Measurements on bulk Ag2GeS3 (Cmc21) find a smallest direct gap of 2.13 eV (powder, UV-vis diffuse reflectance). Within PBE, a (010) slab of Ag$_{2}$GeS$_{3}$ (#36) (3.5 Å thick layer) is found to have a calculated smallest direct gap of 1.443 eV. As measured, CuZr2 (I4/mmm) has a formation enthalpy of -33 kJ/mol (by calorimetry). Within SevenNet-0 (machine-learned potential), CuZr2 (I4/mmm) is found to have a formation energy of -0.11 eV per atom. The (100) surface of TiAl3-type Pd3In (I4/mmm) (4.1 Å film) was studied in PBE, where its density of states within about 0.2 eV of the Fermi level equals 0.604 states/eV per atom. CdPb$_{4}$STe$_{4}$ (#160) was studied in PET-OMat-S (machine-learned potential), where its formation energy equals -0.40 eV per atom. Within LDA, a (110) slab of Eu$_{2}$STe (#123) (6.2 Å thick layer) is found to have a net magnetic moment of 3.50 μB per atom. Measurements on BeS (F-43m) find a band gap of 5.5 eV. B3 BeS was studied in r²SCAN0, where its calculated band gap equals 5.09 eV. Within r²SCAN+rVV10, the neutral point defect v$_\text{Hf}$ in HfO$_{4}$Zr (#11) (24 atoms/cell) is found to have a net spin moment of the cell of 4 μB and a largest spin moment on one atom of 0.724 μB. Experiment gives bulk SeZn (wurtzite, P63mc) a band gap of 2.8 eV (0 K, direct). Within HSE06@PBE, a (10$\bar{1}$0) slab of wurtzite SeZn (6.9 Å thick layer) is found to have a calculated smallest direct gap of 2.869 eV. Within r²SCAN, a (110) slab of Na$_{2}$S (#225) (20.3 Å thick layer) is found to have an ionization potential of 4.81 eV. A (110) slab of AlGaTa$_{2}$ (#47) (11.6 Å thick layer) was studied in PBE, where its work function equals 4.59 eV. Within MACE-MPA-0+D3(BJ) (machine-learned potential), the neutral point defect v$_\text{O}$ (next to 2 Sc) in Ba$_{2}$O$_{6}$ScTa (#123) (30-atom cell, chemical potentials of the pure elements) is found to have a formation energy of 5.59 eV. The point defect S$_\text{P}$ in Al$_{3}$As$_{2}$P (#156) (sublattice concentration 1/4) was studied in PBEsol (remark: doubtful), where its net spin moment of the cell equals 0.219 μB and its largest spin moment on one atom equals 0.007 μB.